First-principles data

Compound, Symmetry, Functional, Remark, Result, lab value
Al3Co2Pt, Cmmm, HSE06 hybrid DFT, -, formation energy per atom -0.64 eV atom⁻¹, -
CaO6Sn2Sr, P4/mmm, r2SCAN meta-GGA, doubtful, hole effective mass mh* harmonically averaged over directions 1.035 m0, -
B1 PuSb, -, r2SCAN meta-GGA, -, cell volume per atom 31.3 A^3/atom, volume = 30.15 Å³/atom (diffraction)
C6N4, P21/c, DFT-LDA, -, cell volume per atom 13.1 A^3/atom, -